Calculated properties

DD-RSH-CAM predicts that Bi1 La1 O6 Zr1 [P312, no. 149] has a theoretical direct band gap of 4.720 eV.
hybrid DFT (HSE06) gives KIrSe2 [R3m] a theoretical direct band gap of 2.097 eV.
r²SCAN+rVV10 predicts that HfPt2S4Se2 [P-3m1] (on the lattice of HfSn2S4Se2) has a theoretical direct band gap of 1.321 eV.
DFT (PBEsol) gives AuAgCl6 [P312] (remark: doubtful: the gap is so narrow that the bands may be crossed or inverted) a theoretical direct band gap of 0.179 eV.
hybrid DFT (HSE06) gives Cd2 Cs2 S1 Se2 [C2/m, no. 12] (+2% biaxial strain in the (100) plane, other dimensions held) a theoretical direct band gap of 2.262 eV, a strain energy per atom of 3.788 meV atom⁻¹ and a mean in-plane normal stress in the tension-positive convention of 0.820 GPa.
hybrid DFT (HSE06) predicts that Ge1 O4 Si1 [Cmmm, no. 65] (on the lattice of SnSiO4) has a theoretical direct band gap of 3.046 eV.
DFT (LDA) predicts that HfSiO4 (hafnium silicate) [I41/amd, no. 141] (+2% biaxial strain in the (100) plane) has a theoretical direct band gap of 5.615 eV.
DFT (PBEsol) gives ZnTe (zinc telluride) [F-43m, no. 216] (+3% shear strain between [001] and [110]) a theoretical direct band gap of 1.152 eV. Experimentally, unstrained ZnTe (F-43m) has a band gap of 2.26 eV.
DFT (LDA) gives Ge2 O8 Ti1 Zr1 [Immm, no. 71] a theoretical direct band gap of 1.337 eV.
hybrid DFT (HSE06) predicts that In3Al2P4N [Imm2] has a theoretical direct band gap of 1.410 eV.
hybrid DFT (HSE06) gives monoclinic Ba2BiTaO6 (+3% biaxial strain in the (100) plane, other dimensions held) a theoretical direct band gap of 3.584 eV. Experimentally, Ba2BiTaO6 (R-3) has a band gap of 3.2 eV (film, 40 nm, optical absorption).
evGW0@PBEsol predicts that Rb1 S1 Se1 Y1 [R3m, no. 160] has a theoretical direct band gap of 4.343 eV.
HSE06+D3(BJ) predicts that O2 S2 Sb4 Se1 Te1 [Cm, no. 8] (+1% uniaxial strain along [010]) has a theoretical direct band gap of 1.327 eV.
DFT (PBEsol) gives Hf1 Pt1 Si1 [F-43m, no. 216] (at 2.5 GPa) a theoretical direct band gap of 2.150 eV.
DFT (r2SCAN) gives Si7 Sn1 [Pmm2, no. 25] a theoretical direct band gap of 0.582 eV.
AM05 gives As1 Au1 Rb2 [Cmcm, no. 63] a theoretical direct band gap of 0.973 eV.
hybrid DFT (HSE06) gives Sr6HfO8 [Fm-3m] a theoretical direct band gap of 5.120 eV.
rev-vdW-DF2 gives rhombohedral molybdenum disulfide (+1% uniaxial strain along [0001]) a theoretical direct band gap of 1.748 eV.
DFT (LDA) predicts that F1 Ga1 O1 [R3m, no. 160] (at 6 GPa) has a theoretical direct band gap of 3.264 eV.
MGGAC predicts that C1 Cu1 N1 O1 [P21/m, no. 11] has a theoretical direct band gap of 3.141 eV.
DFT (r2SCAN) gives KLi2P [R3m] a theoretical direct band gap of 0.785 eV.
optB88-vdW gives Al3 In5 P8 [R3m, no. 160] a theoretical direct band gap of 1.020 eV.
GAM gives Sc3Y2GaN6 [P-6m2] a theoretical direct band gap of 1.371 eV.
DFT (PBEsol) predicts that As4 In2 Sr3 [C2/m, no. 12] (remark: doubtful: the gap is so narrow that the bands may be crossed or inverted) has a theoretical direct band gap of 0.292 eV.